Calculated properties

When BaCa$_{2}$Ti$_{3}$O$_{9}$ [Cmmm, no. 65] is calculated with mBJ, the computed smallest direct gap is 3.038 eV. When W$_{2}$MoO$_{9}$ [Cmmm, no. 65] ((001) in-plane biaxial strain of +3.6%) is calculated with PBE (remark: doubtful), the total energy per atom referenced to zero strain is 49.08 meV/atom. When In$_{4}$Ga$_{4}$P$_{5}$As$_{3}$ [Cm, no. 8] is calculated with PBE+D4 (remark: doubtful: it includes the strain energy of another functional's geometry), the heat of formation is -0.26 eV per atom. When rhombohedral SrCdO₂ [#166] is calculated with LDA (remark: doubtful), the orientationally averaged effective hole mass (harmonic average) is 0.938 m0, the G$_{VRH}$ is 47.15 GPa, the E$_{Hill}$ is 126.0 GPa, the VRH Poisson's ratio is 0.336, the longitudinal wave velocity of the polycrystalline aggregate is 5.309 km s⁻¹ and the speed of sound (shear waves, polycrystal) is 2.639 km s⁻¹. When PbGe$_{2}$ [P$\bar{6}$m2, no. 187] is calculated with PBE, the heat of formation is 0.22 eV per atom. We ran HSE06@PBE on CsAsI$_{4}$ [Cmmm, no. 65] and found that its computed bandgap is 1.80 eV. We ran PBE on Be12V [I4/mmm] and found that its heat of formation is -0.10 eV per atom. When AuCu$_{3}$OS [R3m, no. 160] (in the AgCu$_{3}$OS lattice) is calculated with PBE+U+D3(BJ), the computed bandgap is 0.34 eV. We ran GFN1-xTB (tight binding) on bromargyrite (silver monobromide) and found that its volume is 25.1 Å3/atom. In experiments on AgBr (Fm-3m), the volume is 24.07 Å³/atom (diffraction). When H$_{12}$CuSnN$_{2}$O$_{6}$ [P$\bar{1}$, no. 2] ((100) in-plane biaxial strain of +1.5%) is calculated with HSE06, the maximum atom-resolved spin moment is 0.706 Bohr magnetons. We ran PBEsol on Cu$_{2}$InAlO$_{4}$ [P$\bar{3}$m1, no. 164] ((0001) in-plane biaxial strain of -1.6%) and found that its total energy per atom referenced to zero strain is 4.877 meV/atom and its average in-plane normal stress (+ tensile, − compressive) is -3.936 GPa. We ran rev-vdW-DF2 on Pb$_{2}$Si$_{4}$C$_{3}$Ge$_{3}$ [P3m1, no. 156] and found that its ρ is 6.279 g/cm3, its mean nearest-neighbour (NN) spacing is 2.200 Å, its a is 3.168 Å, its unit-cell parameter c is 23.75 Å and its mean distance between the Pb site and its first-shell neighbors is 3.148 Å. When V4AgO10 [Cm] is calculated with PBE+U, the volume is 13.3 Å3/atom. We ran PBE on FeCo$_{2}$Pd [P4/mmm, no. 123] and found that its mean density of states in a window of roughly ±0.2 eV centred on E$_{F}$ is 0.874 states/eV per atom, its mean Fermi speed is 3.284 10⁵ m/s, its spin polarization around the Fermi energy is -68.44 % and its maximum atom-resolved spin moment is 2.821 Bohr magnetons. We ran PBE on SrCa$_{2}$F$_{6}$ [I4/mmm, no. 139] ((001) in-plane biaxial strain of -1%) and found that its ε(0) is 8.4. We ran PET-OMAD-S+D3(BJ) (machine-learned potential) on rutile SnO2 [P42/mnm] and found that its volume is 12.0 Å3/atom. Measurements on SnO2 (P42/mnm) find a volume of 11.91 Å³/atom (diffraction). We ran PBEsol on rhombohedral NaAsF6 [R-3] and found that its unit-cell parameter c is 14.20 Å, its ρ is 3.085 g/cm3 and its mean nearest-neighbour (NN) spacing is 1.829 Å. Measurements on it find a = 5.336, c = 13.979 Å (powder XRD). We ran PW91 on L21 Ni$_{2}$MnIn ((001) biaxial strain, ε$_{∥}$ = -2.4%, ε$_{⊥}$ = 0) and found that its net spin moment is 1.06 μB/atom. Measurements on unstrained Ni2MnIn (Fm-3m) find a saturation moment per atom of 1.028 μB (5 K, SQUID magnetometry). When a 2D slab of gallium monotelluride (in the GaSe lattice) is calculated with SCAN, the CBM depth below vacuum is 3.57 eV. We ran CHGNet 0.3.0+D3(BJ) (machine-learned potential) on Cu$_{3}$AgBr$_{4}$ [P$\bar{4}$3m, no. 215] ((001) in-plane biaxial strain of +1%) and found that its total energy per atom referenced to zero strain is -0.069 meV/atom and its average in-plane normal stress (+ tensile, − compressive) is -0.002 GPa. We ran PBE on a sheet of TiSSe (on the lattice of SnSSe) (remark: doubtful) and found that its IP is 5.78 eV. We ran r2SCAN on W$_{6}$FeNi [Pm$\bar{3}$, no. 200] and found that its mean density of states in a window of roughly ±0.2 eV centred on E$_{F}$ is 0.758 states/eV per atom, its spin polarization around the Fermi energy is 2.05 % and its maximum atom-resolved spin moment is 2.545 Bohr magnetons. We ran PET-MAD-S 1.6+D3(BJ) (machine-learned potential) on CuScCl$_{2}$Br$_{2}$ [Cm, no. 8] and found that its frequency of the lowest Γ-point optical mode (negative values denote imaginary frequencies) is 42.54 cm⁻¹. We ran rev-vdW-DF2 on TaWSSe$_{3}$ [P3m1, no. 156] ((11$\bar{2}$0) in-plane biaxial strain of -1.2%) and found that its mean density of states in a window of roughly ±0.2 eV centred on E$_{F}$ is 0.431 states/eV per atom, its total energy per atom referenced to zero strain is 2.141 meV/atom and its average in-plane normal stress (+ tensile, − compressive) is -1.397 GPa. We ran HSE06@PBE on Al$_{3}$P$_{2}$As [P3m1, no. 156] (+0.5% uniaxial strain parallel to [0001]) and found that its computed bandgap is 2.01 eV. When copper diiodide [P4/mmm, no. 123] is calculated with LDA (remark: doubtful), the mean density of states in a window of roughly ±0.2 eV centred on E$_{F}$ is 0.600 states/eV per atom. We ran PET-OMAD-S (machine-learned potential) on CaGaSiH [P3m1, no. 156] and found that its frequency of the lowest Γ-point optical mode (negative values denote imaginary frequencies) is 158.3 cm⁻¹. When Mg$_{3}$SeTe$_{2}$ [P6$_{3}$mc, no. 186] is calculated with GLLB-SC, the average electron effective mass is 0.24 m0. When hcp Mg [P63/mmc] is calculated with LDA+SOC (remark: doubtful), the mean density of states in a window of roughly ±0.2 eV centred on E$_{F}$ is 0.395 states/eV per atom. When CrMnSe$_{2}$ [P4/mmm, no. 123] is calculated with r2SCAN, the volume is 19.7 Å3/atom. When TaNbTe$_{8}$ [P422, no. 89] is calculated with revPBE, the heat of formation is -0.29 eV per atom. We ran PET-OMAD-S (machine-learned potential) on tetragonal WO3 [P4/ncc] (+3% biaxial strain in the (100) plane, other dimensions held) and found that its total energy per atom referenced to zero strain is 14.62 meV/atom and its average in-plane normal stress (+ tensile, − compressive) is 5.943 GPa.